1. tetragonal PrAuSb2 [P4/nmm]: r2SCAN+rVV10 volume 25.5 Å³ per atom
2. goethite (FeO(OH)): r2SCAN+U volume 8.7 Å³ per atom [lab value: volume = 8.55 Å³/atom (298 K, diffraction)]
3. tetragonal NaRh2As2 [I4/mmm]: r²SCAN volume 19.2 Å³ per atom
4. BaLaCo2O5 [P4/mmm]: r²SCAN volume 13.3 Å³ per atom